Simulation summary

formula	space group	system	functional	remark	calculated direct band gap [eV]	experimental value
Hf4ZrSe10	-	sheet, +4.8% biaxial strain in its plane	HSEsol	-	1.793	-
GeSSe	P3m1	-	PBE+D3(BJ)	doubtful: the gap is so narrow that the bands may be crossed or inverted	0.749	-
CuAu-ordered GaInSb2	-	-	r2SCANh	-	0.592	Ga0.5In0.5Sb (alloy, F-43m): band gap 0.43 eV
AgCs3O	#194	-3% biaxial strain in the (10-10) plane	HSE06@PBE	-	2.567	-
LiAsSe2	Cc	-	GW (G0W0 from PBE)	-	1.253	band gap 1.11 eV (powder)
InO6Sr2Ta	#123	-	r2SCAN meta-GGA	-	2.777	InO6Sr2Ta (P21/c): band gap 3.84 eV (powder, diffuse reflectance)
BiBr6Cs2Tl	#225	+1.5% biaxial strain in the (001) plane	HSE06 hybrid DFT	-	2.440	-
Ge5Si3	#160	-	DFT (PBEsol)	-	0.610	-
4H-CSi	-	-0.8% uniaxial strain along [0001]	HSE06 hybrid DFT	-	4.552	unstrained CSi (cubic, F-43m): smallest direct gap 6.0 eV (300 K)
CaHf2O6Pb	#25	at 6 GPa	RPBE	-	3.736	-
hexagonal MoTe2	-	-	HSE06@PBE	-	1.459	smallest direct gap 1.06 eV (roughly, as the A exciton's energy, at an unstated temperature, by spectroscopic ellipsometry, on exfoliated multilayer flakes)
B6N5P	#8	+2% biaxial strain in the (010) plane, other dimensions held	r2SCAN meta-GGA	-	2.197	-
HfO5W	#31	-	RPBE	-	1.038	-
GeO4Si	#109	-	HSE06@PBE	-	4.590	-
ilmenite-type MgGeO3	R-3	at 1.5 GPa	PBE0@PBE	-	6.655	MgGeO3 (Pbca) at ambient pressure: optical gap 5.68 eV (polycrystal, 295 K, diffuse reflectance)
NbO6Rb2Ta	#25	-	PBE0@PBE	-	5.511	-
Mo3S2Se6W	#8	-4.5% biaxial strain in the (100) plane, other dimensions held	GLLB-SC	-	1.500	-
BiF12Li2P	#2	-	HSE06@PBE	-	4.663	-
AlBP2	#25	-	DFT-LDA	-	0.684	-
perovskite F3KZn	#221	+1% uniaxial strain along [001]	DFT (PBE)	-	5.588	-
β-Ge3N4	P63/m	+2.25% uniaxial strain along [1-100], other dimensions held	B3LYP	-	3.725	-
GeTiO3	Pm-3m	-	HSEsol	-	3.123	-
KNaO	#216	-	HSE06@PBE	-	3.338	-
CrLiO6Si2 pyroxene	#15	spins alternating (001) planes	DFT (PBE)	-	2.164	-
BrCl2Na3	#139	+3% biaxial strain in the (110) plane	DFT (PBE)	-	4.410	-
O4SiSn	#216	-	GW (G0W0 from PBE)	-	6.090	-
Se	P3121	+1.2% shear strain between [0001] and [11-20]	PBE+D3(BJ)	-	0.494	unstrained Se (P3221): smallest direct gap 1.95 eV (at an unstated temperature)
PtSiTi	#216	-	HSE06 hybrid DFT	-	2.727	-
In2GaAlO6	P-6m2	-4.5% biaxial strain in the (0001) plane, other dimensions held	MS2	-	2.826	-
AgLaO6Ti2	#123	+3.6% biaxial strain in the (001) plane	HSEsol	-	3.429	-
GaInSSe	#160	+1.6% biaxial strain in the (0001) plane, other dimensions held	LDA (VWN)	-	0.317	-
GaSe	-	2D slab, -0.8% biaxial strain in its plane	GLLB-SC	-	3.796	-